First-principles data

[r2SCAN+D3] β-Ge3N4 in P63/m: lattice constant a = 8.023 angstrom, unit-cell edge length c = 3.074 angstrom [lab value: a = 8.032, c = 3.078 Å (β)]
[B3LYP] KSb5S8 in Pc (remark: it relaxed far from the starting structure): lattice constant a = 9.279 angstrom, cell parameter along the b axis = 20.912 angstrom, unit-cell edge length c = 13.466 angstrom, β angle = 134.83 degrees
[B3LYP] scheelite-type europium(II) tungstate: lattice constant a = 5.495 angstrom, unit-cell edge length c = 12.127 angstrom [lab value: a = 5.411, c = 11.936 Å (scheelite type)]
[BEEF-vdW] NdPO4 in P21/c: elastic stiffness c33 = 162 GPa, elastic stiffness c44 = 51.7 GPa, elastic stiffness c66 = 50.0 GPa
[BEEF-vdW] wüstite (ferrous oxide): formation enthalpy = -0.95 eV atom⁻¹ [lab value: formation enthalpy = -64.62 kcal/mol (298 K)]
[r2SCANh] tetragonal LaPd2As2 in I4/mmm, #139: volume per atom = 19.4 Å^3/atom
[LAK] UAs2 in P4/nmm: formation enthalpy = -0.86 eV atom⁻¹ [lab value: formation enthalpy = -252 kJ/mol (298 K)]
[optB88-vdW] AlB2-type thorium disilicide: volume per atom = 20.7 Å^3/atom [lab value: volume = 19.35 Å³/atom (diffraction)]
[revTPSS] Ca2N in R-3m: elastic stiffness c33 = 54.6 GPa, elastic stiffness c44 = 3.7 GPa, elastic stiffness c66 = 37.9 GPa
[optB88-vdW] monoclinic SrHI3O9 in P2_1/c, #14: formation enthalpy = -1.01 eV atom⁻¹
[r2SCAN+D4] alpha-hafnium: bulk modulus B = 111 GPa [lab value: bulk modulus = 109 GPa (hcp, polycrystal, 298 K)]
[HSE06+D3] delta-aluminium oxyhydroxide in Pmn2_1, #31: computed band gap Eg = 8.16 eV
[vdW-DF2] monoclinic zinc diarsenide: lattice constant a = 9.714 angstrom, cell parameter along the b axis = 8.029 angstrom, unit-cell edge length c = 8.409 angstrom, β angle = 102.52 degrees [lab value: a = 9.287, b = 7.691, c = 8.01 Å (X-ray diffraction, on the paper's own axes)]
[rVV10] orthorhombic Ba2GdInSe5 in Cmc2_1, #36: Gd spin moment = 6.88 μB
[CAM-B3LYP] K2Ce(PO4)2 in I41/amd, on the r2SCAN structure: computed minimum vertical gap between the valence and conduction bands = 6.31 eV [lab value: K2Ce(PO4)2 (P21/c): band gap = 2.46 eV (optical absorption)]
[rVV10] zircon-type thulium orthophosphate (remark: without LO-TO splitting): maximum zone-center phonon frequency (no LO-TO splitting) = 1001 cm^-1 [lab value: highest zone-centre phonon = 1065 cm⁻¹ (single crystal, 295 K, polarised Raman scattering)]